Simulation summary

PbSi7C2 [#8] by PET-OMat-S (machine-learned potential) -> B0 97 GPa
PtBiSe [#31] by PET-MAD-S 1.6 (machine-learned potential) -> B0 90 GPa
hcp iron, +3% uniaxial deformation along [1-100] by TM -> mean atomic volume 10.1 Å^3/atom [observed: unstrained Fe (Im-3m): volume = 11.84 Å³/atom (diffraction)]
Ag5Te2Se [C2/c], +1.2% biaxial strain in the (001) plane by DFT (r2SCAN) -> mean atomic volume 26.6 Å^3/atom
Li14Mn2O9 [#147], +2% equibiaxial strain in (0001) by AM05 -> highest spin moment of any atom 4.136 μB
Ba3Sc2Bi4 [#12], -1.5% equibiaxial strain in (100) by DFT (r2SCAN) -> longest Sc–neighbour distance in the first coordination sphere 2.998 Å, perpendicular strain ε⊥ along the (100) normal 1.212 %
Lu2TeS [#160] by DFT (LDA) -> electronic DOS in a window of about ±0.2 eV centered on the Fermi energy 0.143 states/eV per atom, total energy with respect to the R-3m structure -37.91 meV/atom
NiPtAu2Ag4 [#6], -1.5% equibiaxial strain in (001) by DFT (r2SCAN) -> longest Au–neighbour distance in the first coordination sphere 2.980 Å, perpendicular strain ε⊥ along the (001) normal 1.399 %